Simulation summary

[r²SCAN] MoBiF (P-6m2), lattice parameters set to MoSbF values: net magnetic moment = 0.4 μB/atom
[PBEsol] nickel oxide (P42/mmc), lattice parameters set to CuO values: net magnetic moment = 0.0 μB/atom
[PBE] KLiNb2O6 (R3): volume = 13 Å³/atom
[SCAN] rock-salt lanthanum monotelluride (Fm-3m): volume = 34 Å³/atom; vs experimental value: volume 33.32 Å³/atom (diffraction)
[PET-OMAD-S+D3(BJ) (machine-learned potential)] ordered In0.2Ga0.8Sb (I-4m2): shear modulus (Hill average) = 23.93 GPa, Young's modulus (Hill average) = 62.18 GPa, elastic constant C11 = 88.94 GPa, elastic constant C12 = 23.95 GPa, elastic constant C13 = 41.60 GPa, elastic constant C33 = 72.41 GPa
[PBE] Li6Pb5Al (P3m1): density = 6.805 g/cm³, mean distance to the nearest neighbour = 3.010 Å, lattice constant a = 4.923 Å, lattice constant c = 12.84 Å, mean distance from the Pb site to its first shell of neighbours = 3.237 Å
[PET-OMat-S (machine-learned potential)] YMn3Nb3Ge6 (P6mm): formation energy = -0.3 eV/atom
[MACE-MPA-0 (machine-learned potential)] Mn2FeSb (F-43m): formation energy = 0.1 eV/atom
[SevenNet-0+D3(BJ) (machine-learned potential)] copper diselenite (C2/c), (010) in-plane biaxial strain of +1.5% (remark: not the ground state): energy relative to the unstrained cell = 0.588 meV/atom, mean in-plane stress, positive in tension = 0.437 GPa
[LDA] GeC5Si2 (Cm), [100] axis strained uniaxially by -1%: computed smallest direct gap = 1.879 eV
[PBEsol] HfTi2SiO8 (Pmmm), under 7.5 GPa: mean electron effective mass = 0.94 m_e
[SevenNet-l3i5 (machine-learned potential)] SnWO5 (I4mm): volume = 19 Å³/atom
[LDA] Zn5S4Te (I-4m2), -4.5% biaxial strain in the (001) plane, other dimensions held: energy relative to the unstrained cell = 50.86 meV/atom, mean in-plane stress, positive in tension = -9.629 GPa
[PBEsol] CaPbNb2O6 (Amm2): density of states within about 0.2 eV of the Fermi level = 0.324 states/eV per atom, energy relative to the P4mm structure = -11.33 meV/atom
[r²SCAN] NbMoN2 (P-3m1), (0001) in-plane biaxial strain of +2%: volume = 11 Å³/atom
[SevenNet-0 (machine-learned potential)] TaMo (Pm-3m): volume = 17 Å³/atom
[PBEsol] Ga2NAs (P3m1), +2.4% biaxial strain in the (0001) plane, other dimensions held: density of states within about 0.2 eV of the Fermi level = 0.141 states/eV per atom, energy relative to the unstrained cell = 12.35 meV/atom, mean in-plane stress, positive in tension = 4.724 GPa
[PBE] B1 zirconium nitride: elastic constant C44 = 117.3 GPa; vs experimental value: C44 138 GPa (295 K, neutron scattering)
[PBE] Li2ZrWO6 (R3), (0001) in-plane biaxial strain of -1.5%: computed smallest direct gap = 3.286 eV
[PBE] VNb3N4 (R-3m), under 8 GPa: volume = 10 Å³/atom
[PBE] osbornite (titanium nitride), +1.8% shear deformation between [110] and [001]: density of states within about 0.2 eV of the Fermi level = 0.426 states/eV per atom, mean Fermi velocity = 6.962 10⁵ m/s, energy relative to the unstrained cell = 1.491 meV/atom, shear stress = 2.819 GPa
[rev-vdW-DF2] lead(II) oxide (Fm-3m): density = 10.39 g/cm³, mean distance to the nearest neighbour = 2.613 Å, lattice constant a = 5.226 Å, shortest distance from Pb to another atom = 2.613 Å; vs experimental value: PbO (phase not stated): density 9.53 g/cm³
[r²SCAN] LaPtIn (P-62m): formation energy = -1.1 eV/atom
[Stillinger-Weber (force field)] Hg6S5Se (P3m1): shear modulus (Hill average) = 23.18 GPa, Young's modulus (Hill average) = 62.19 GPa, elastic constant C11 = 98.21 GPa, elastic constant C12 = 51.53 GPa, elastic constant C13 = 46.56 GPa, elastic constant C33 = 102.6 GPa
[PBE] SnZn5S3Se3 (P3m1): volume = 24 Å³/atom
[PBE+D3(BJ)] monoclinic indium monoselenide (C2/m), under 1 GPa: lowest optical phonon at the zone centre (negative if imaginary) = 43.34 cm⁻¹
[r²SCAN] NaMoO3 (Pm-3m) (remark: doubtful: it includes the strain energy of another functional's geometry): energy relative to the R-3c structure = 7.73 meV/atom
[PBE] TiSnF8, sheet, +2% biaxial strain in its plane: electron affinity = 6.7 eV
[SCAN] calcium cyanamide (R-3m): mean electron effective mass = 0.59 m_e
[SCAN] TiPt3Al8 (C222): computed band gap = 0.0 eV
[PET-OMAD-S (machine-learned potential)] AlGa2PAs2 (Imm2): bulk modulus = 70 GPa
[r²SCAN] CdHgSTe (R3m) (remark: without LO-TO splitting): highest zone-center phonon frequency = 255 cm-1